Task: estimate the r²SCAN result for tetragonal LiLaInGa₅ (No. 123).
Answer: mean atomic volume 20 Å³/atom

Q: What does PET-OMAD-S (machine-learned potential) give for In3Al4GaAs8 (Amm2)?
A: The mean atomic volume is 25 Å³/atom.

Task: estimate the PET-OMAD-S (machine-learned potential) result for wurtzite SiC.
Answer: mean atomic volume 10 Å³/atom
Measurements on it find a volume of 10.34 Å³/atom (diffraction).

Q: What does GGA-PBEsol give for rock-salt TiN (Fm-3m)?
A: The mean atomic volume is 9 Å³/atom.
As measured, it has a volume of 9.51 Å³/atom (diffraction).